Benchmark for Zr6BI12 (R-3)

Lattice constant c
- calculated, r²SCAN: 10.25 Å
- lab: 9.986 Å (diffraction)

Lattice constant a
- calculated, r²SCAN: 14.84 Å
- lab: 14.534 Å (diffraction)

Volume
- calculated, r²SCAN+rVV10: 32.59 Å³/atom
- lab: 32.05 Å³/atom (diffraction)